Computed values

In experiments on SeO3 (P-421c), the volume is 15.32 Å³/atom (diffraction). With GGA-PBEsol, we obtain for selenium trioxide (space group Pnna) a volume of 11 Å³ per atom. With MACE-MPA-0 (machine-learned potential), we obtain for CuPdScMg (space group F-43m) (remark: without LO-TO splitting) a top optical phonon of 227 cm⁻¹. In experiments on In0.6Al0.4N (alloy, P63mc), the optical gap is 2.3 eV (film, 298 K, apparent gap, high residual carrier concentration, optical transmittance). With HSE, we obtain for ordered In0.6Al0.4N (space group Imm2) a calculated smallest direct gap of 1.797 eV. With HSE, we obtain for CdPbCaO2Br2 (space group Cm) a calculated smallest direct gap of 3.966 eV.